| formula | space group | case | functional | remark | result | experimental value |
|---|---|---|---|---|---|---|
| Hg3CdSe4 | No. 31 | I replacing Se (site 1 of 3), substituted fraction x = 1/16 | DFT-PBEsol | - | energy of substitution 0.1 eV | - |
| SnAgPd4 | - | film with its surfaces parallel to the (100) planes, roughly 8 angstroms thick, using the ordered phase's crystallographic axes, outermost palladium atoms replaced by nickel | DFT-HSE06 | doubtful | work function φ 3.9 eV | - |
| AlMn2Ti | No. 225 | Sn replacing Al, substituted fraction x = 1/8 | vdW-DF-cx | doubtful: it includes the strain energy of another functional's geometry | energy of substitution 0.5 eV | - |
| La3Pt2 | R-3 | - | r²SCAN+D3(BJ)-ATM | - | electronic DOS in a window of about ±0.4 eV centered on the Fermi energy 0.910 states/eV per atom | - |
| AuPd2Mn | No. 123 | Mg replacing Mn, 25% Mg doping | PBEsol+DMFT | - | long-time d-shell moment in the paramagnet (maximum over sites) 4.062 Bohr magnetons; maximum instantaneous local moment of a d shell 4.143 Bohr magnetons | - |
| Ga2PAs | No. 26 | - | DFT-HSE06 | - | computed largest E_g near the Fermi energy 1.923 eV; computed energy of the lowest unoccupied state relative to the highest occupied state 1.923 eV | Ga2PAs (alloy, F-43m): band gap 2.0 eV (300 K) |
| Bi3Mg4 | No. 220 | neutral Bi self-interstitial, Bi-rich limit, 28-atom supercell | MACE-MPA-0 (machine-learned potential) | - | formation energy E_f 1.4 eV | - |
| Sn2PbMgTe4 | No. 10 | neutral Te vacancy (next to 1 Mg, 2 Pb and 3 Sn), 32-site supercell, all Δμ = 0 relative to the elemental phases | DFT-r2SCAN | - | formation energy E_f 2.3 eV | - |
| Ca5SrSe6 | No. 189 | - | DFT-r2SCAN | - | hole effective mass m_h* harmonically averaged over directions 0.393 m_0; excess enthalpy over a mechanical mixture of P63/mmc CaSe and P63/mmc SrSe 6.955 meV atom⁻¹ | - |
| La4Ca3 | No. 139 | - | DFT-PBEsol | - | mean atomic volume 37 Å3/atom | - |
| Rb5Cl4I | No. 12 | (010) slab, 9.4 Å thick layer | DFT-HSE06 | - | computed direct band gap 4.647 eV | - |
| InScN2 | No. 156 | - | DFT-HSE06 | - | lattice parameter along the a axis 3.552 Å; lattice parameter c 10.82 Å; ρ_calc 5.277 g/cm3; mean nearest-neighbor separation 2.113 Å; shortest interatomic contact 2.072 Å | - |
| ScTe2 | No. 12 | W replacing Sc, substituted fraction x = 1/10 | DFT-HSE06 | - | electronic DOS in a window of about ±0.4 eV centered on the Fermi energy 0.246 states/eV per atom | - |
| Ti4CoAl3 | Cm | - | DFT-PBEsol | - | formation energy from the elements -0.3 eV per atom | - |
| Ta5Mo4Pt | P4/mmm | (101) surface, 12.6 Å film | DFT-PBEsol | - | surface energy 3.3 J/m^2 | - |
| MoV6 | No. 12 | (100) slab, 4.4 Å thick layer | DFT-PBEsol | - | work function φ 3.9 eV | - |
| IrRh2In4 | R-3m | - | DFT-r2SCAN | - | mean atomic volume 18 Å3/atom | - |
| Ta2Ba3LiO9 | No. 164 | neutral O vacancy (next to 1 Li and 1 Ta), 30-site supercell, all Δμ = 0 relative to the elemental phases | DFT-HSE06 | doubtful: it includes the strain energy of another functional's geometry | formation energy E_f -2.1 eV | - |
| NiPdPtFe9 | No. 38 | neutral H at an interstitial site, periodic cell with 24 atoms | DFT-PBEsol | - | largest host-atom relaxation distance 0.062 Å | - |
| SnZrS4 | No. 11 | 2D slab, 1-layer | DFT (LDA) | - | computed bandgap energy 1.2 eV | - |
| CaBa3 | - | film with its surfaces parallel to the (110) planes, about 14 Å thick, with europium in place of the outermost barium | DFT-HSE06 | - | magnetic moment per atom 2.8 μB per atom | - |
| Ru2MoNb3 | No. 123 | neutral Nb on the Ru site, 24-site supercell, all Δμ = 0 relative to the elemental phases | DFT-r2SCAN | - | formation energy E_f -0.2 eV | - |
| Ti2AlC MAX phase | P63/mmc | Ca substituting for Ti, 1 in 16 | DFT-PBEsol | - | energy of substitution 3.4 eV | - |
| AuLaO3 | No. 11 | (100) slab, 7.6 Å thick layer | DFT-r2SCAN | - | IP 4.4 eV | - |
| HfRh3 | Pm-3m | - | DFT-r2SCAN | - | lattice parameter along the a axis 3.913 Å; ρ_calc 13.50 g/cm3; mean nearest-neighbor separation 2.767 Å; mean Hf–neighbor distance (12 nearest neighbors) 2.767 Å | a = 3.912 Å (experimental value quoted from earlier work) |
| La4AsTe7 | P-4m2 | neutral Te vacancy (site 3 of 5), 24-atom cell, from the pure elements | PET-OMAD-S (machine-learned potential) | - | formation energy E_f 0.0 eV | - |
| In3Sc2YN6 | No. 25 | Cd replacing In (site 1 of 3), substituted fraction x = 1/6 | optB86b-vdW | doubtful: it includes the strain energy of another functional's geometry | energy of substitution 1.6 eV | - |
| Au2Pt | No. 164 | (10-11) slab, 11.6 Å thick layer | DFT-r2SCAN | - | work function φ 5.3 eV | - |
| IrNb8 | No. 139 | (100) slab, 19.4 Å thick layer | vdW-DF2 | - | electronic DOS in a window of about ±0.2 eV centered on the Fermi energy 0.957 states/eV per atom | - |
| Bi2Ni3Te2 | - | film with its surfaces parallel to the (001) planes, film thickness ~12 Å, plane indexed on the ordered lattice | HISS | - | computed bandgap energy 0.0 eV | - |
| Al2B6N5P3 | No. 156 | Se replacing P (site 1 of 3), 8.33% Se doping | HSE12 | - | computed largest E_g near the Fermi energy 1.134 eV; computed energy of the lowest unoccupied state relative to the highest occupied state 0.000 eV | - |
| In2ZnPd8 | - | film with its surfaces parallel to the (110) planes, film thickness ~12 Å, plane indexed on the ordered lattice | HISS | - | computed bandgap energy 0.0 eV | - |